We ran PET-OMat-S (machine-learned potential) on Si2S3Se [P-1] (P-1 order with 50% unlike pairs) (remark: doubtful: it includes the strain energy of another functional's geometry) and found that its formation enthalpy is -0.6 eV/atom.
When Li2TiBr6 [#162] (at the lattice parameters of Li2HfBr6) is calculated with rev-vdW-DF2, the hole effective mass (harmonic mean over directions) is 0.980 mₑ, the G_Hill is 7.46 GPa, the VRH Young's modulus is 18.46 GPa, the C11 is 35.57 GPa and the C12 is 9.76 GPa.
We ran HSEsol on HfRh4In2Si [#123] ((001) plane strained biaxially by -1%) and found that its volume is 15 Å^3/atom.
When C15Bi2O15W3 [P-1] is calculated with r2SCAN+rVV10, the computed direct band gap is 2.255 eV.
When MgMnSe2 [#115] ((001) plane strained biaxially by +2%) is calculated with LDA, the average electron effective mass is 2.79 mₑ.
We ran GGA-PBEsol on Ta3MoSi2 [#42] and found that its mean density of states in a window of roughly ±0.2 eV centred on E_F is 0.790 states/eV per atom.
When Li2RaSiSe4 [#121] is calculated with r²SCAN, the hole effective mass (harmonic mean over directions) is 0.839 mₑ.
We ran MACE-MPA-0 (machine-learned potential) on PuPt [R-3m] (remark: not the ground state) and found that its θ_D^el is 170.2 K.
We ran r2SCAN+D3(BJ)-ATM on C4H20Cl6Ir2O6 [P-1] (-0.8% biaxial strain in the (001) plane) (remark: doubtful) and found that its average electron effective mass is 4.05 mₑ.
When Li2NaTaSe2S2 [Fmm2] is calculated with HSE, the average electron effective mass is 0.95 mₑ.
When C7H3F2As [P21/m] is calculated with r2SCAN+D3(BJ), the average electron effective mass is 2.81 mₑ.
We ran M06-SX on V4Mo3Ru2 [#164] (external pressure of 8 GPa) and found that its computed energy band gap is 0.0 eV.
We ran PET-OMat-S (machine-learned potential) on Hf2CoCu3Al2 [#156] and found that its formation enthalpy is -0.4 eV/atom.
We ran HSE on TaPd2In [#123] (remark: without LO-TO splitting) and found that its highest Γ-point phonon frequency is 182 1/cm.
We ran PBEsol+SOC on B2 FeAl and found that its computed energy band gap is 0.0 eV. When it is measured, the band gap is 0 eV (metallic, no gap).
When GdAgOSe [#129] is calculated with SevenNet-l3i5 (machine-learned potential), the volume is 19 Å^3/atom.
When RbPbRhF6 [#216] (external pressure of 2 GPa) is calculated with HSE (remark: doubtful), the hole effective mass (harmonic mean over directions) is 5.591 mₑ.
When TiAg8 [I4/mmm] is calculated with SevenNet-0 (machine-learned potential), the formation enthalpy is 0.0 eV/atom.
We ran GGA-PBEsol on GaScBi2 [#40] and found that its theoretical density is 7.925 g/cm³, its average nearest-neighbour interatomic distance is 2.765 Å, its lattice parameter along the a axis is 8.811 Å, its cell length b is 10.84 Å, its unit cell dimension c is 9.350 Å and its mean bond length between the Sc site and its 4 nearest neighbours is 3.008 Å.
When YLuPt2In4 [Amm2] is calculated with MACE-MPA-0 (machine-learned potential), the volume is 22 Å^3/atom.
When Sc6TeO4 [C2/m] is calculated with r2SCAN+rVV10, the computed energy band gap is 0.0 eV.
We ran PET-OMat-S (machine-learned potential) on Ba4Se3 [#12] (at the lattice parameters of Sr4Se3) and found that its bulk modulus K is 40 GPa.
We ran GGA-PBEsol on ScInAlN3 [#156] (+2.4% axial strain along [0001] at fixed cross-section) and found that its average electron effective mass is 0.24 mₑ.
When AgAu5In4Sb4 [P-1] (+1.5% biaxial strain in the (100) plane, other dimensions held) is calculated with r²SCAN, the mean density of states in a window of roughly ±0.4 eV centred on E_F is 0.378 states/eV per atom, the energy difference ΔE with respect to the unstrained lattice is 5.073 meV/atom and the average in-plane stress (σ_xx + σ_yy)/2 (tensile > 0) is 2.120 GPa.
We ran LDA on MgLaPtIn3 [#51] ((001) plane strained biaxially by -4.5%) and found that its mean density of states in a window of roughly ±0.4 eV centred on E_F is 0.366 states/eV per atom.
We ran MACE-MPA-0 (machine-learned potential) on Zn2La3YO8 [#38] (remark: without LO-TO splitting) and found that its highest Γ-point phonon frequency is 698 1/cm.
When HfFe4Al8 [#139] is calculated with TASK, the net spin moment is 0.6 μB per atom.
We ran r²SCAN on Y4Pt3Ga [#25] (+2% (001) biaxial strain, out-of-plane dimension fixed) and found that its mean density of states in a window of roughly ±0.2 eV centred on E_F is 0.649 states/eV per atom, its energy difference ΔE with respect to the unstrained lattice is 11.27 meV/atom and its average in-plane stress (σ_xx + σ_yy)/2 (tensile > 0) is 3.809 GPa.
When CuScTe2 [#122] is calculated with HSE, the volume is 31 Å^3/atom.
When AuAg4In [#65] is calculated with HSEsol, the mean density of states in a window of roughly ±0.2 eV centred on E_F is 0.242 states/eV per atom.
When Mg5TeSe4 [#71] is calculated with GGA-PBEsol, the min. optical phonon freq. at Γ (imag. as negative) is 58.89 1/cm.
We ran SOGGA11 on ZrTi2Nb6 [C2/m] (remark: doubtful: it relaxed to a cell whose proportions differ from the given one's by over 8%) and found that its mean density of states in a window of roughly ±0.2 eV centred on E_F is 1.395 states/eV per atom.